Simulation summary

crystal; space group; case; theory; remark; result; expt.
tetragonal Ru2Al3(110) surface; I4/mmm, #139; film thickness 8.7 Å; PBEsol; -; work function Φ 4.67 eV; -
hexagonal Mn4AuSiC2; P-6m2, #187; neutral Si antisite on the Mn site (SiMn) (site 1 of 2), 32-atom supercell, referenced to the pure elements; r2SCAN; -; energy of formation 2.62 eV; -
HfZrPtSe6; Cm; Cr substituting for Pt, 25% Cr; r2SCAN; doubtful: the moment doesn't fit the electron count, so bands are partly filled on this k-mesh; "calculated maximum bandgap in the neighbourhood of the Fermi energy 0.773 eV; calculated HOMO-LUMO energy gap ΔEHL 0.000 eV"; -
monoclinic Ga4AlIn3As4Sb4; Cm, #8; -; vdW-DF-C09; doubtful: it includes the strain energy of another functional's geometry; enthalpy of mixing ΔH_mix from the P2/m end members GaAlAsSb and GaInAsSb 0.982 meV per atom; -
trigonal Sc2C (discandium carbide); P-3m1, #164; (11-20)-oriented surface, film thickness 9.9 Å; SOGGA; -; mean density of states in a window of roughly ±0.2 eV centred on EF 0.847 states/eV per atom; -
orthorhombic TlInTe; Cmc2_1, #36; -; PBEsol; -; calculated Eg 0.00 eV; -
tetragonal ScZr8; I4/mmm, #139; -; r2SCAN+SOC; doubtful: it includes the strain energy of another functional's geometry; formation enthalpy 0.05 eV atom⁻¹; -
trigonal W3MoS6Te2; P3m1, #156; neutral S vacancy defect (VS) (site 4 of 6), 36 atoms per supercell; PBEsol; -; "net spin magnetisation per cell 0.000 μB; maximum local spin moment 0.000 μB"; -
wurtzite-stannite Cu2CdSiS4; -; substitutional Zn on the Cu site (ZnCu), 1-in-8 replacement; r2SCAN; -; "calculated maximum bandgap in the neighbourhood of the Fermi energy 1.287 eV; calculated HOMO-LUMO energy gap ΔEHL 0.000 eV"; undoped Cu2CdSiS4 (orthorhombic, Pmn21): band gap = 2.45 eV
hexagonal SrRh6SiAs3; P-6m2, #187; -; r2SCAN; -; mean density of states in a window of roughly ±0.4 eV centred on EF 0.431 states/eV per atom; -
trigonal RaAs2O6(10-11) surface; P-31m, #162; film thickness 13.9 Å; HISS; -; E_vac − E_VBM 8.33 eV; -
tetragonal IrPt3(100) surface; P4/nmm, #129; film thickness 4.1 Å; HSE06; -; calculated Eg 0.00 eV; -
NiAgCu2; R3m; (11-20) surface, 5.3 Å film; r2SCAN; -; work function Φ 4.25 eV; -
rhombohedral AgNCO; R-3, #148; -; r2SCAN+rVV10; -; formation enthalpy 0.35 eV atom⁻¹; -
monoclinic ScBr2I; C2/m, #12; ultrathin sheet, 2-layer-thick film; HISS; -; calculated Eg 4.30 eV; -
ScGa2AlO6; C2/c; (001) surface, 10.3 Å film; HISS; -; calculated Eg 5.18 eV; -
Tm; -; (001) film, about 8 Å thick; r2SCAN; doubtful: the cell isn't fully relaxed; net magnetic moment μ 1.52 μ_B/atom; -
hexagonal BaCeN2; P6_3/mmc, #194; -; PBEsol; -; "a-axis length 3.642 angstrom; c-axis length 12.48 angstrom"; a = 3.651, c = 12.66 Å (X-ray and neutron powder diffraction)
tetragonal MgWRh2(110) surface; P4/mmm, #123; film thickness 8.1 Å; HISS; -; calculated Eg 0.00 eV; -
trigonal HgZn2S2Te; P3m1, #156; neutral S antisite on the Hg site (SHg), 24 atoms per supercell; r2SCAN; doubtful: the moment doesn't fit the electron count, so bands are partly filled on this k-mesh; "calculated maximum bandgap in the neighbourhood of the Fermi energy 0.807 eV; calculated HOMO-LUMO energy gap ΔEHL 0.000 eV"; -
monoclinic TeBr4 (tellurium(IV) bromide); C2/c, #15; neutral He at an interstitial site (He_i), 30 atoms per supercell; r2SCAN+D3(BJ); -; maximum atomic displacement in the host lattice 0.159 angstrom; -
CaV3O8; C2/m; (110) surface, 9.3 Å film; HSE06; -; calculated Eg 2.59 eV; -
PbCd3Se2S2; Cm; -; N12; -; "vt (polycrystal) 1.348 km s⁻¹; Debye temperature from elastic constants 148.7 K"; -
monoclinic Mn2CoNi; C2/m, #12; -; PBEsol; -; average volume per atom 10.1 Å³/atom; -
trigonal Hf3NbAl2C2; P3m1, #156; -; optB88-vdW; doubtful: it includes the strain energy of another functional's geometry; formation enthalpy -0.79 eV atom⁻¹; -
tetragonal Y4ZnAl; P4/mmm, #123; -; r2SCAN; -; average volume per atom 26.9 Å³/atom; -
tetragonal Ba5Mg; P4/mmm, #123; -; PET-MAD-S 1.6 (machine-learned potential); without LO-TO splitting; highest optical phonon frequency at Γ 148 cm⁻¹; -
tetragonal Mg2HgZnSe4; I-4, #82; -; HSE12s; -; average volume per atom 26.0 Å³/atom; -
orthorhombic Al2O3 (aluminium oxide); Pbcn, #60; substitutional Sb on the Al site (SbAl), 1-in-16 replacement; HSE06; -; substitution energy E_sub 7.88 eV; -
tetragonal CuIn2; I4_1/acd, #142; neutral Cu antisite on the In site (CuIn) (10-fold site), indium-rich, 24 atoms/cell; LDA; doubtful: it includes the strain energy of another functional's geometry; energy of formation 1.19 eV; -
orthorhombic Ca2Al2O5 (C2A); Ima2, #46; substitutional W on the Al site (WAl) (4-fold site), 1-in-8 replacement; HSE06; -; "calculated maximum bandgap in the neighbourhood of the Fermi energy 1.963 eV; calculated HOMO-LUMO energy gap ΔEHL 1.963 eV; net spin magnetisation per cell 1 μB"; -
infinite-layer SrCuO2; P4/mmm; Cr substituting for Cu, 1 in 8; PBEsol; doubtful: differences from other cells or methods may come from unequal k-meshes, smearings or other settings; maximum local spin moment 2.112 μB; -